HSE06 predicts that Sr2VO(AsO4)2 (#9) has a computed E_g of 3.44 eV.

r2SCAN gives a chalcopyrite magnesium silicon arsenide(116) slab a surface energy of 0.86 J/m^2.

r2SCAN predicts that the (011) surface of MnFe (Pmma) (remark: perhaps lowered by a distortion) has a surface energy of 1.74 J/m^2.

HSE06+D3 predicts that silver aluminium telluride (#122) has a total magnetic moment per atom of 0.00 μ_B/atom.

r2SCAN predicts that ZrRh6Ge3P (#187) has an atomic volume of 14.7 Å3/atom.

AFQMC on the volume (with the RPA's size correction) gives LiGaO2 (Pna21) an auxiliary-field QMC bulk modulus B of 95.4 GPa, an AFQMC atomic volume of 10.78 Å3/atom and an AFQMC volume correction of 0.6 %. When LiGaO2 (Pna21) is measured, the volume is 10.75 Å³/atom (diffraction).

r²SCAN+rVV10 gives YTe2 (#129) a total magnetic moment per atom of 0.00 μ_B/atom.

r2SCAN gives a LaCo2Ge2(001) slab (#139) a work function Φ of 2.03 eV.

r2SCAN predicts that YHf2N3 (P-3m1) has a rigidity modulus of 169.6 GPa and an E-modulus of 412 GPa.

r²SCAN+rVV10 gives AgInTe2 (I-42d) a ΔE (α-NaFeO2 type − this phase) of 65 meV/atom.

r²SCAN+rVV10 predicts that the (012) surface of Ho4AlS2 (Cmcm) has a work function Φ of 3.68 eV.

r2SCAN predicts that Rb3FeO3 (#12) has a theoretical density of 4.27 g/cm³, an E_hull (compound itself excluded from the hull) of 1 meV/atom and a cohesive energy per atom of 3.77 eV/atom.